Task: estimate the DFT-PBEsol result for MnNi14Sn in P4/mmm.
Answer: formation energy -0.04 eV per atom

Q: What does PBEsol+DMFT give for Fe3Cu in P63/mmc?
A: The largest lasting moment of a d shell in the paramagnet is 1.509 μB, the largest instantaneous moment of a d shell is 2.224 μB and the mass enhancement of the quasiparticles is 3.937.

Task: estimate the DFT-PBEsol result for Ti6ZnSn in P4/mmm (-0.75% isotropic strain within the (001) plane).
Answer: volume 16.3 Å³ per atom

Task: estimate the mBEEF result for Ti2S in P63/mmc.
Answer: density of states within about 0.2 eV of the Fermi level 0.720 states/eV per atom

Task: estimate the MACE-MPA-0 (machine-learned potential) result for Sc3Mn2Pd in P4/mmm.
Answer: shear modulus (Hill average) 33.18 GPa, Young's modulus (Hill average) 85.57 GPa, elastic constant C11 98.52 GPa, elastic constant C12 50.84 GPa, elastic constant C13 56.10 GPa and elastic constant C33 87.46 GPa

Task: estimate the DFT (r2SCAN) result for La3FeAl2O9 in Cmmm (uniaxial strain ε = -0.8% along [010]).
Answer: largest spin moment on one atom 4.124 μB, energy relative to the unstrained cell 0.804 meV/atom and uniaxial stress, positive in tension -2.644 GPa

Q: What does hybrid DFT (HSE06) give for Sn5Si4C3 in Pm (constrained to the Ge5Si4C3 lattice)?
A: The density of states within about 0.4 eV of the Fermi level is 0.095 states/eV per atom.

Task: estimate the hybrid DFT (HSE06) result for dinickel silicide (Ni2Si) in Fm-3m.
Answer: density of states within about 0.2 eV of the Fermi level 0.486 states/eV per atom and mean Fermi velocity 6.736 10⁵ m/s

Task: estimate the DFT-PBEsol result for Ga5Sn2 in C2/m.
Answer: volume 20.5 Å³ per atom

Q: What does hybrid DFT (HSE06) give for PtSn4 in Ccce (uniaxial strain ε = -0.5% along [100])?
A: The calculated band gap is 0.00 eV.
In experiments on unstrained PtSn4 (orthorhombic PtSn4 type, Ccce), the band gap is 0 eV (metallic, no gap).

Task: estimate the hybrid DFT (HSE06) result for U2Cu2In in P4/mbm (remark: not the ground state).
Answer: calculated band gap 0.00 eV

Q: What does DFT-PBEsol give for LaCoIr in Imma (pressure: 10 GPa)?
A: The lowest optical phonon at the zone centre (negative if imaginary) is 71.74 cm⁻¹.